Computed values

CsNa2PS4 (space group Pmn21) was studied in r²SCAN+rVV10, where its mass per unit volume equals 2.73 g/cc and its E_coh equals 3.45 eV per atom.
Within hybrid DFT (HSE06), MgGa₂Br₈ (magnesium gallium bromide) (space group I4̄m2) is found to have a calculated E_g^dir of 3.91 eV.
the Pd-Cu-Zn compound Pd₂CuZn (space group P4/mmm) was studied in DFT (r2SCAN), where its magnetic moment equals 0.00 μB per atom.
CaMgSi2P4 (space group I-4) was studied in r²SCAN+rVV10, where its ΔH_f equals -0.61 eV per atom.
Within r²SCAN+rVV10, MgHf₂N₃ (magnesium hafnium nitride) (space group P3̄m1) is found to have an energy width ΔE of the transparent range above the lowest plasmon resonance of 0.00 eV, a hyperbolic bandwidth of 0.91 eV, a C* (CIE L*C*h) of 21, a CIE L* of 59, an a* of 16 and a color coordinate b* of 14.
CaGaSiN3 (space group Cc) was studied in DFT (PBE), where its ΔH_f equals -0.96 eV per atom.
Within DFT (r2SCAN), GdCo₂NiB₂ (gadolinium cobalt nickel boride) (space group Cmmm) is found to have a ΔH_f of -0.40 eV per atom.
Ni2Sc2Se3 (space group Imm2) was studied in DFT (r2SCAN), where its magnetic moment equals 0.00 μB per atom.
BiAlTeO6 (space group P-31c) was studied in hybrid DFT (HSE06), where its ΔH_f equals -1.68 eV per atom.
Within DFT (r2SCAN), ternary skutterudite Rh₂Ge₃S₃ (space group R3̄) is found to have an atomic volume of 18.0 A^3/atom.
P₂O₃ (phosphorus trioxide) (space group Fdd2) was studied in hybrid DFT (HSE06), where its high-frequency relative permittivity equals 2.53, its frequency of the lowest Γ-point optical mode equals 54 cm⁻¹ and its frequency of the highest optical mode at the Γ point (LO–TO splitting included) equals 1029 cm⁻¹.
the V-Pt compound V₇Pt (space group I4/mmm) was studied in r²SCAN, from the Fermi surface, where its mean free-carrier plasma frequency ω_pl equals 4.63 eV.
Within r²SCAN+rVV10, Al₅AsO₉ (space group P3̄) is found to have an atomic volume of 9.8 A^3/atom.
BaEuSiO₄ (space group Pnma) was studied in DFT (r2SCAN), where its ΔH_f equals -3.25 eV per atom.
GeH₂·NH₃·H₂O (space group P2₁/c) was studied in the Bethe-Salpeter equation (on r²SCAN's bands), where its total oscillator strength of the first bright excitonic transition equals 5.62 per nm³, its singlet–triplet exchange splitting of the lowest exciton equals 182.3 meV, its oscillator strength f of the lowest-energy bright exciton, maximized over light polarization equals 16.9 per nm³, its E_b^BSE (lowest singlet exciton) equals 1.092 eV, its energy offset ΔE of the lowest optically bright exciton from the lowest singlet state equals 0.000 meV and its energy of the first non-dark singlet exciton relative to the lowest singlet equals 0.000 meV.
SmBiO₂S (space group P3m1) was studied in hybrid DFT (HSE06) (remark: 4f levels left out), where its calculated electronic band gap equals 3.36 eV.
As measured, SrZnPF (P4/nmm) has a volume of 18.31 Å³/atom (diffraction). Within r²SCAN+rVV10, SrZnPF (space group P4/nmm) is found to have an atomic volume of 17.9 A^3/atom.
Within DFT (r2SCAN), ThTiO4 (space group P21/c) (remark: without LO-TO splitting) is found to have a highest-frequency Γ mode without LO–TO splitting of 785 cm⁻¹.
PaSbO₄ (space group I4₁/amd) was studied in DFT (r2SCAN), where its ΔH_f equals -2.71 eV per atom.
Within DFT (r2SCAN), In6MoO12 (space group R-3) (temperature: 300) is found to have a lattice contribution to the thermal conductivity at 300 K, maximized over direction (Boltzmann equation, r2SCAN functional) of 2.47 W/m·K, a lattice thermal conductivity along the least conductive direction at 300 K (BTE, r2SCAN) of 2.00 W/m·K, a max/min LTC anisotropy at 300 K (DFT-r2SCAN + BTE) of 1.24, an average LTC at 300 K excluding isotope scattering, from r2SCAN Boltzmann transport calculations of 2.15 W/m·K, a mean fractional phonon linewidth ⟨Γ/ω⟩ at T = 300 K from r²SCAN of 6.1 % and a relative coherence contribution to the lattice thermal conductivity at 300 K (r2SCAN) of 35 %.
Within DFT (PBEsol), ordered NaNiGe₀.₅Si₀.₅ (space group P4mm) is found to have a ΔH_f of -0.22 eV per atom.
Within DFT (r2SCAN), MgIr₂Ge (magnesium iridium germanide) (space group Fm3̄m) is found to have an atomic volume of 14.1 A^3/atom.
Within DFT (r2SCAN), BeGa₄As₄Te (space group R3m) is found to have a magnetic moment of 0.00 μB per atom.
Within hybrid DFT (HSE06), AgInSe (space group P4/nmm) is found to have a calculated electronic band gap of 0.18 eV.